With r²SCAN+rVV10, we obtain for KZn4P2As (P4/mmm) a theoretical smallest valence-to-conduction band gap at the same k-point of 0.570 eV.

Calculations on MgZn2F6 (P-31m, trigonal) with rev-vdW-DF2 yield a volume per atom of 12 Å³/atom.

Calculations on Fe3Mo3Ge2 (R32) with HSE06 yield a theoretical band-gap energy of 0.0 eV.

Calculations on HfTaNb (I4mm, tetragonal) with PBEsol yield a wavenumber of the lowest-lying optical phonon at the Brillouin zone centre (negative if imaginary) of 111.6 cm-1, a phonon resistivity ρph perpendicular to c at T = 300 K of 34.52 uOhm cm, a ρph(300 K) along c of 63.09 uOhm cm, a λep of 1.272 and an electron MFP at 300 K of 1.872 nm. Experimentally, HfTaNb (alloy, Im-3m) has an electron–phonon coupling constant of 0.868 (by McMillan's formula, McMillan formula).

With PBEsol, we obtain for Au2Hg2Sc2TeS5 (P1, triclinic) (remark: without LO-TO splitting) a highest-frequency Γ mode without LO–TO splitting of 359 cm-1.

With PET-MAD-S 1.6 (machine-learned potential), we obtain for RbKAgAs (P2_1/m, monoclinic) a ΘD (elastic) of 176.8 K.

Calculations on MgHgZn3S5 (R3m, rhombohedral) with PBEsol (remark: without LO-TO splitting) yield a highest-frequency Γ mode without LO–TO splitting of 386 cm-1.

Calculations on Zn6SeTe5 (R3) with vdW-DF3-opt2 yield a formation energy per atom of -0.5 eV atom⁻¹.

With PBEsol, we obtain for rock-salt CaO (Fm-3m, cubic) (remark: without LO-TO splitting) a highest-frequency Γ mode without LO–TO splitting of 274 cm-1. When it is measured, the highest zone-centre phonon is 311 cm⁻¹.

With HSE06, we obtain for phi-AgIn2 (-1% biaxial strain in the (001) plane) a density of states N(E) averaged over approximately EF ± 0.2 eV of 0.343 states/eV per atom and an average in-plane stress (tensile positive) of -0.512 GPa.

With HSE06, we obtain for TiMo (I4/mmm, tetragonal) (on the lattice of TiNb) a density of states N(E) averaged over approximately EF ± 0.2 eV of 1.022 states/eV per atom.

With PBEsol, we obtain for ScHf2Rh3 (P4/mmm, tetragonal) a B0 of 169 GPa.

With r²SCAN-L, we obtain for Sr2Ca2Sb2S (I4/mmm, tetragonal) a formation energy per atom of -1.5 eV atom⁻¹.

Calculations on Cr3N (P6322) (-4.5% biaxial strain in the (0001) plane) with HSE12s yield a volume per atom of 9 Å³/atom.

With DSH, we obtain for LiYSe2 (R-3m, rhombohedral) (on the lattice of LiYS2) a theoretical band-gap energy of 1.9 eV.

With r²SCAN, we obtain for PdTe3Se2 (P2/m, monoclinic) (remark: doubtful: the cell and its end members may not have kept one structure) an enthalpy of mixing ΔH_mix from the P2/m end members PdTe5 and PdSe5 of -32.13 meV per atom.